GGA-PBEsol run on orthorhombic yttrium hafnium oxide Y₂HfO₅ (Cmcm) finished: theoretical E_g (direct) = 4.372 eV
B3PW91 run on tetragonal GeO₈SiTi₂ (I-4m2) finished: theoretical E_g (direct) = 4.635 eV
GW (G₀W₀@LDA) run on Na2AsF5 (I4mm) finished: theoretical E_g (direct) = 8.605 eV
r²SCAN run on Al6PAs2Sb3 (P3m1), +0.75% biaxial strain in the (0001) plane finished: theoretical E_g (direct) = 0.682 eV
SCAN run on tetragonal AsCd₄CsP₂ (P4/mmm), fixed CsMg₄P₂As cell finished: theoretical E_g (direct) = 0.772 eV
mBJ run on YBiO4 (C2/c), on the lattice of LaBiO4 finished: theoretical E_g (direct) = 1.915 eV
r2SCAN+D3(BJ) run on gray Se, biaxially strained by +1.6% in the (11-20) plane finished: theoretical E_g (direct) = 1.063 eV; vs experiment: unstrained Se (P3221): smallest direct gap 1.95 eV (at an unstated temperature)
DD-PBE0 run on rhombohedral RaSSrTe (R3m) finished: theoretical E_g (direct) = 3.390 eV
r2SCAN0 run on rhombohedral Na₂O₆SeSi (R3) finished: theoretical E_g (direct) = 6.808 eV
DFT-LDA run on trigonal magnesium mercury zinc sulfide MgHg₂ZnS₄ (P3m1) finished: theoretical E_g (direct) = 0.209 eV
MVS run on C40 CrSi₂ (P6₂22) finished: theoretical E_g (direct) = 0.516 eV; vs experiment: smallest direct gap 0.67 eV (optical absorption)
r²SCAN run on rhombohedral lithium silver lead iodide LiAgPb₂I₆ (R3), P = 6 GPa finished: theoretical E_g (direct) = 2.856 eV
r²SCAN run on rhombohedral lead cadmium sulfide PbCd₅S₆ (R3), fixed PbCd₅Se₆ cell finished: theoretical E_g (direct) = 1.780 eV
r2SCAN0 run on tetragonal KN₃ finished: theoretical E_g (direct) = 6.512 eV
HSE run on monoclinic hafnium zirconium titanium oxide HfZr₂TiO₈ (Pm), P = 1.5 GPa finished: theoretical E_g (direct) = 5.233 eV
evGW0@r2SCAN run on monoclinic C₃In₂N₆ (C2/m), fixed Y₂C₃N₆ cell finished: theoretical E_g (direct) = 1.976 eV